First-principles data

## Rb$_2$SbSeCl$_5$ (#107)
PET-OMAD-S+D3(BJ) (machine-learned potential) results
formation energy per atom: -1.28 eV/atom

## Ru$_3$Pd$_3$Al$_5$Ga (#35)
r²SCAN results
computed electronic band gap: 0.00 eV

## ordered NaSbSe$_{0.5}$S$_{1.5}$ (#166)
PET-OMAD-S (machine-learned potential) results
Voigt–Reuss–Hill shear modulus: 23.62 GPa
VRH-averaged elastic modulus E: 59.17 GPa
maximum phonon frequency at Γ (simulation cell): 241.4 1/cm
ν$_H$: 0.253
longitudinal wave speed c$_L$ in a polycrystal: 4.140 km s⁻¹
isotropic aggregate V$_S$: 2.381 km s⁻¹

## Al4InGaP4As2 (Cm)
HSE results
computed electronic band gap: 2.15 eV

## CaYAg$_2$Sn$_2$ (#164)
HSE results
formation energy per atom: -0.58 eV/atom

## Ba$_2$LaTaO$_6$ (#12), -1% uniaxial strain along [100]
GGA-PBEsol results
strain energy E$_s$: 0.858 meV per atom
applied uniaxial stress (σ > 0 for tension): -1.602 GPa

## ScB2N3 (P63/m), on the lattice of AlB2N3
r2SCAN+SOC results
computed electronic band gap: 2.22 eV

## cesium lead bromide (CsPbBr$_3$) (#127), -3% uniaxial strain along [001], other dimensions held
r²SCAN results
hole eff. mass (directional harmonic avg.): 0.209 m₀
strain energy E$_s$: 6.633 meV per atom
applied uniaxial stress (σ > 0 for tension): -1.758 GPa
experiment: unstrained CsPbBr3 (Pnma): hole mass = 0.24 m_e (single crystal, angle-resolved photoelectron spectroscopy)